First-principles data

DFT-r2SCAN run on ordered InP0.6As0.4 (Cm) finished: calculated Eg = 0.6 eV [experiment: InP0.6As0.4 (alloy, F-43m): band gap = 0.93 eV (film, 4 K, photoluminescence)]
optB88-vdW run on W3MoSe6Te2 (Pmm2) finished: calculated Eg = 0.8 eV
GFN1-xTB (tight binding) run on W3TiS3Se5 (P3m1) finished: calculated Eg = 0.0 eV
DFT-HSE06 run on ordered Mg0.5Zn0.5O (P-6m2) finished: calculated Eg = 3.0 eV [experiment: Mg0.5Zn0.5O (alloy, P63mc): band gap = 4.5 eV (film)]
HSE06@PBE run on ordered Ge0.5Si0.5O2 (C2/m), under 3 GPa pressure finished: calculated Eg = 5.1 eV
AM05 run on ordered In0.5Ga0.5Se (P-6m2), same cell size and shape as InGaS2 finished: calculated Eg = 0.9 eV
HSE06@PBE run on ordered WS0.5Se1.5, two-dimensional (2D) nanosheet finished: calculated Eg = 2.1 eV
GW (G0W0@PBE) run on PbCl2-type BaCl2 finished: calculated Eg = 7.3 eV
LDA (VWN) run on V4GaTe8 (F-43m) finished: calculated Eg = 0.0 eV
PW91 run on PdZnPb2O6 (R3), same cell size and shape as CuZnPb2O6 finished: calculated Eg = 0.4 eV
MS2 run on SnGe7 (P3m1), +3% biaxial strain in the (0001) plane, other dimensions held finished: calculated Eg = 0.0 eV [experiment: SnGe7 (alloy, Fd-3m): band gap = 0.49 eV (film, 4 K, photoluminescence peak)]
HSE06@PBE run on PtTe2, sheet finished: calculated Eg = 1.1 eV
GW (G0W0@LDA) run on Na2LiClBr2 (P3m1), -3% biaxial strain in the (0001) plane, other dimensions held finished: calculated Eg = 6.7 eV
DFT-PBE run on HfZrSi2O8 (I-4m2), +2.4% uniaxial strain along [100], other dimensions held finished: calculated Eg = 4.6 eV
DFT-r2SCAN run on ordered Pt3Ge0.5Si0.5 (P4/mmm), under 1.5 GPa pressure finished: calculated Eg = 0.0 eV
DFT-HSE06 run on Ba2ZrSnO6 (Fm-3m) finished: calculated Eg = 5.9 eV [experiment: BaZr0.5Sn0.5O3 (alloy, Pm-3m): band gap = 4.2 eV (UV-vis diffuse reflectance at room temperature)]
DFT-PBE run on ordered Si0.5Sn0.5 (Cm), (010) plane strained biaxially by +1% finished: calculated Eg = 0.0 eV
HSEsol run on B1 PbTe finished: calculated Eg = 1.0 eV [experiment: band gap = 0.32 eV (rock salt, 300 K)]
vdW-DF-cx run on ZnNSe3 (C2/m) finished: calculated Eg = 0.0 eV
revPBE run on Ag2CuSn (Pmn21), +6.75% shear strain between [001] and [100] finished: calculated Eg = 0.0 eV
vdW-DF2 run on Mg4Zn3O7 (R-3m), R-3m order with 14% unlike pairs finished: calculated Eg = 2.1 eV
HSE06@PBE run on Mg3ZnO4 (Cm) finished: calculated Eg = 4.2 eV
DFT-PBEsol run on HfZrGe2O8 (C222) finished: calculated Eg = 3.0 eV
PBE+D3(BJ) run on ordered GaSe0.875S0.125 (P3m1), +1% biaxial strain parallel to (0001), zero out-of-plane strain finished: calculated Eg = 0.6 eV